Calculated properties

rVV10 predicts that WSTe (P-6m2) has a lattice constant a of 3.401 Å, a lattice constant c of 26.79 Å, a density of 8.504 g/cm³ and a mean distance to the nearest neighbour of 2.591 Å. PBE gives PbLa2TiO6 (R-3, no. 148) (1.5 GPa) a lattice constant a of 6.106 Å, a lattice constant c of 14.07 Å, a density of 6.896 g/cm³, a mean distance to the nearest neighbour of 2.116 Å, a shortest distance from La to its first shell of neighbours of 2.362 Å and a longest distance from La to its first shell of neighbours of 2.587 Å. PBEsol predicts that B1 lanthanum monosulphide (1 GPa) has a lattice constant a of 5.783 Å, a density of 5.872 g/cm³, a mean distance to the nearest neighbour of 2.891 Å, a shortest distance from La to its first shell of neighbours of 2.891 Å, a longest distance from La to its first shell of neighbours of 2.891 Å and a change in volume of -1.080 %. In experiments on LaS (cubic, Fm-3m) at ambient pressure, the density is 5.75 g/cm³. In experiments on LaS (rock-salt, Fm-3m) at ambient pressure, a = 5.84 Å. PBE gives Nb2CO (P-6m2, no. 187) a lattice constant a of 2.987 Å, a lattice constant c of 5.886 Å, a density of 7.807 g/cm³ and a mean distance to the nearest neighbour of 2.251 Å. PBE gives MoTaAs3 (C2/m) (+0.5% uniaxial strain along [100]) a lattice constant a of 13.56 Å, a lattice constant b of 3.331 Å, a lattice constant c of 9.795 Å, a density of 9.075 g/cm³, a mean distance to the nearest neighbour of 2.562 Å and a shortest distance from Mo to its first shell of neighbours of 2.536 Å. PBE predicts that α-zirconium (P6_3/mmc, no. 194) has a lattice constant a of 3.228 Å, a lattice constant c of 5.186 Å, a density of 6.473 g/cm³ and a mean distance to the nearest neighbour of 3.193 Å. Experimentally, it has a = 3.23, c = 5.13 Å (hexagonal) and a density of 6.51 g/cm³ (hcp, 293 K). PBE predicts that Cs2PbSnBr6 (P4/mmm, no. 123) ((110) biaxial strain, ε = -2.4%) has a lattice constant a of 5.958 Å, a lattice constant c of 11.63 Å, a density of 4.312 g/cm³, a mean distance to the nearest neighbour of 3.171 Å, a shortest distance from Cs to its first shell of neighbours of 4.114 Å and a longest distance from Cs to its first shell of neighbours of 4.310 Å. PBEsol gives GeBi2S2Te2 (I-4m2, no. 119) (2 GPa) a lattice constant a of 5.836 Å, a lattice constant c of 10.74 Å, a density of 7.351 g/cm³, a mean distance to the nearest neighbour of 2.769 Å, a shortest distance from Te to its first shell of neighbours of 2.952 Å and a longest distance from Te to its first shell of neighbours of 3.132 Å. PBE+U predicts that Cu5FeO4 (Aea2, no. 41) has a lattice constant a of 4.695 Å, a lattice constant b of 10.49 Å and a lattice constant c of 10.35 Å. PBE+D3(BJ) predicts that Mo2VReS8 (P-6m2, no. 187) has a lattice constant a of 3.151 Å, a lattice constant c of 23.69 Å, a density of 5.586 g/cm³, a mean distance to the nearest neighbour of 2.383 Å, a shortest distance from S to its first shell of neighbours of 2.343 Å and a longest distance from S to its first shell of neighbours of 2.403 Å. PBE predicts that Tm3Co3Hg8Ga (P4/mmm, no. 123) has a lattice constant a of 6.771 Å and a lattice constant c of 6.747 Å. PBE+D3(BJ) predicts that TiPt2Se6 (P-3m1, no. 164) (uniaxial strain ε = +2.4% along [1-100]) has a lattice constant a of 3.748 Å, a lattice constant c of 15.52 Å, a density of 8.150 g/cm³, a mean distance to the nearest neighbour of 2.535 Å, a shortest distance from Ti to its first shell of neighbours of 2.588 Å and a longest distance from Ti to its first shell of neighbours of 2.614 Å. PBEsol predicts that rhombohedral CsGeBr3 (R3m) has a lattice constant a of 7.738 Å, a lattice constant c of 9.549 Å, a density of 4.479 g/cm³ and a mean distance to the nearest neighbour of 2.878 Å. When it is measured, a = 7.905, c = 9.976 Å (powder X-ray diffraction). PBEsol predicts that PbTaTe3 (P63/mmc) (at 3 GPa) has a lattice constant a of 7.492 Å, a lattice constant c of 5.646 Å, a density of 9.329 g/cm³, a mean distance to the nearest neighbour of 2.900 Å, a shortest distance from Te to its first shell of neighbours of 2.767 Å and a longest distance from Te to its first shell of neighbours of 2.767 Å. PBEsol predicts that an atomically thin sheet of Sb2SeTe2 has a lattice constant a of 4.148 Å, a mean distance to the nearest neighbour of 2.930 Å and a height between the outermost atoms of 7.213 Å. PBEsol gives ScCo6InN2 (P4/mmm) a lattice constant a of 3.784 Å, a lattice constant c of 7.583 Å, a density of 8.278 g/cm³, a mean distance to the nearest neighbour of 2.047 Å, a shortest distance from Co to its first shell of neighbours of 1.880 Å and a longest distance from Co to its first shell of neighbours of 1.911 Å. PBE+D3(BJ) predicts that AlB3N4 (Imm2) has a lattice constant a of 2.641 Å, a lattice constant c of 4.717 Å, a density of 2.452 g/cm³ and a mean distance to the nearest neighbour of 1.501 Å. PBE gives Ca3PbF8 (Cmmm, no. 65) a lattice constant a of 7.965 Å, a lattice constant b of 11.32 Å, a lattice constant c of 3.974 Å, a density of 4.443 g/cm³ and a mean distance to the nearest neighbour of 2.402 Å. PBE predicts that KLiTa2O6 (R3, no. 146) has a lattice constant a of 5.630 Å, a lattice constant c of 14.09 Å, a density of 6.492 g/cm³ and a mean distance to the nearest neighbour of 2.024 Å. PBE+U gives Cu3Mn2SbO6 (C2/m, no. 12) a lattice constant a of 5.633 Å, a lattice constant b of 9.796 Å, a lattice constant c of 6.134 Å and a β of the conventional cell of 108.6 °. PBE+U predicts that Rb2AgCrF6 (Fm-3m, no. 225) has a lattice constant a of 8.797 Å. PBEsol gives Co3PdNi3 (R3, no. 146) a lattice constant a of 6.609 Å, a lattice constant c of 6.132 Å, a density of 9.864 g/cm³ and a mean distance to the nearest neighbour of 2.432 Å. r²SCAN predicts that tantalum monophosphide (P-6m2, no. 187) ((11-20) biaxial strain, ε = -2.25%) has a lattice constant a of 3.282 Å, a lattice constant c of 3.240 Å, a density of 11.39 g/cm³, a mean distance to the nearest neighbour of 2.498 Å, a shortest distance from P to its first shell of neighbours of 2.498 Å and a longest distance from P to its first shell of neighbours of 2.516 Å. Experiment gives unstrained TaP (tetragonal, I41md) a density of 11.15 g/cm³. PBE gives HfZr3O8 (P-4m2, no. 115) ((001) biaxial strain, ε = -4.5%) a lattice constant a of 3.451 Å, a lattice constant c of 10.81 Å, a density of 7.478 g/cm³, a mean distance to the nearest neighbour of 2.029 Å, a shortest distance from Hf to its first shell of neighbours of 2.021 Å and a longest distance from Hf to its first shell of neighbours of 2.021 Å. PBEsol gives collinsite (Ca2MgH4P2O10) a lattice constant a of 5.442 Å, a lattice constant b of 5.704 Å, a lattice constant c of 6.782 Å, a density of 2.983 g/cm³ and a mean distance to the nearest neighbour of 1.485 Å. As measured, it has a = 5.734, b = 6.78, c = 5.441 Å (single crystal, single-crystal diffractometry, on the paper's own axes) and a density of 2.955 g/cm³ (collinsite, single crystal, calculated from X-ray cell). PBE gives θ-dinickel silicide (10 GPa) a lattice constant a of 3.862 Å, a lattice constant c of 4.895 Å, a density of 7.639 g/cm³, a mean distance to the nearest neighbour of 2.302 Å and a mean distance from the Si site to its 11 nearest neighbours of 2.441 Å. As measured, Ni2Si (θ, hexagonal, P63/mmc) at ambient pressure has a density of 7.88 g/cm³ (X-ray). As measured, Ni2Si (P63/mmc) at ambient pressure has a = 3.836, c = 4.948 Å (diffraction). PBE gives 2H-carborundum (P6_3mc, no. 186) a lattice constant a of 3.092 Å, a lattice constant c of 5.074 Å, a density of 3.170 g/cm³ and a mean distance to the nearest neighbour of 1.893 Å. Experimentally, it has a = 3.08, c = 5.05 Å (2H (wurtzite)) and a density of 3.2 g/cm³ (2H wurtzite, single crystal, X-ray density, X-ray diffraction). PBE gives La2FeAlO6 (P4/mmm, no. 123) (20 GPa) a lattice constant a of 3.712 Å, a lattice constant c of 7.472 Å, a density of 7.364 g/cm³, a mean distance to the nearest neighbour of 2.005 Å, a shortest distance from Al to its first shell of neighbours of 1.840 Å and a longest distance from Al to its first shell of neighbours of 1.856 Å. PBEsol predicts that BaSr2Nb3O9 (P4/mmm, no. 123) ((001) biaxial strain, ε = -0.75%) has a lattice constant a of 4.010 Å, a lattice constant c of 12.17 Å, a density of 6.238 g/cm³, a mean distance to the nearest neighbour of 2.172 Å, a shortest distance from Sr to its first shell of neighbours of 2.811 Å and a longest distance from Sr to its first shell of neighbours of 2.845 Å. PBE predicts that α-aluminum(III) oxide has a lattice constant a of 4.815 Å, a lattice constant c of 13.14 Å, a density of 3.851 g/cm³ and a mean distance to the nearest neighbour of 1.876 Å. Experimentally, Al2O3 (R-3c) has a = 4.76, c = 12.95 Å (α) and a density of 4 g/cm³ (corundum, 298 K). PBEsol gives scandium orthoaluminate (R32, no. 155) (8 GPa) a lattice constant a of 5.017 Å, a lattice constant c of 13.36 Å, a density of 4.102 g/cm³, a mean distance to the nearest neighbour of 1.932 Å, a shortest distance from Al to its first shell of neighbours of 1.887 Å and a longest distance from Al to its first shell of neighbours of 1.969 Å. Measurements on ScAlO3 (perovskite, Pnma) at ambient pressure find a density of 4.28 g/cm³. PBEsol gives Ge5SSe2Te2 (Cm) a lattice constant a of 7.139 Å, a lattice constant b of 3.999 Å, a lattice constant c of 16.33 Å, a density of 5.805 g/cm³, a mean distance to the nearest neighbour of 2.659 Å and a β of the conventional cell of 97.32 °.